crystal & symmetry & measured & functional & bulk elastic modulus [GPa] \\
\hline
Cu2HgTiTe4 & P-42m & - & DFT-r2SCAN & 27 \\
Ru4ZnSi3 & R-3m & - & DFT-r2SCAN & 262 \\
Be4Al2O7 & R3m & - & DFT-r2SCAN & 221 \\
CuMg5O6 & C2/m & - & r²SCAN+U & 167 \\
ScAlF6 & R-3 & - & DFT-r2SCAN & 21 \\
platinum digermanide (PtGe2) & Fm-3m & - & DFT-r2SCAN & 130 \\
Hf3Te & Pm-3n & - & DFT-r2SCAN & 113 \\
LiMg3Pd2AgSn3 & P3m1 & - & r²SCAN+rVV10 & 80 \\
Sc4Nb4MoC4N5 & P-3m1 & - & DFT-PBEsol & 274 \\
BiInSe2 & P4/mmm & - & r²SCAN+rVV10 & 60 \\
KNaMgGeO4 & Pca21 & - & r²SCAN+rVV10 & 67 \\
InAlO2 & R-3m & - & DFT-r2SCAN & 168 \\
In2Te & P-3m1 & - & r²SCAN+rVV10 & 32 \\
Pb3LaTiNb3O14 & P1 & - & DFT-r2SCAN & 118 \\
KNa2Pb3Mg3In3Se12 & Imma & - & DFT-r2SCAN & 54 \\
Sn3TeSe2 & Pnma & - & r²SCAN+rVV10 & 28 \\
monoclinic monocalcium gallate & - & - & DFT-r2SCAN & 84 \\
Sc2TaReC4 & P63/mmc & - & DFT-r2SCAN & 263 \\
GeSiP2H2 & Cm & - & DFT-r2SCAN & 20 \\
Ag2Au2SiSe4 & C2 & - & r²SCAN+rVV10 & 38 \\
LiCuIn2Te4 & I-4 & - & r²SCAN+rVV10 & 38 \\
NiCr2GeO6 & R3 & - & r²SCAN+U & 229 \\
orthorhombic molybdenum hemicarbide & - & bulk modulus = 307 GPa (by high-pressure x-ray diffraction) & DFT (LDA) & 330 \\
AgGeSbS3 & P21/c & - & DFT-r2SCAN & 22 \\
DySi3O & P21/m & - & r²SCAN+rVV10 & 79 \\
HfMnB4 & Cmmm & - & DFT-r2SCAN & 237 \\
Li2Ge2(AsO6)(AsO4) & R3 & - & DFT-r2SCAN & 87 \\
Mg3W2Mo3N10 & P63/mmc & - & DFT-r2SCAN & 291 \\
L10 NiCu & P4/mmm & - & DFT-r2SCAN & 193 \\
ScMgSb & P4/nmm & - & r²SCAN+rVV10 & 59 \\
La4In3 & R-3 & - & DFT-PBEsol & 50 \\
Ca9Pd & P-31m & - & DFT-r2SCAN & 19 \\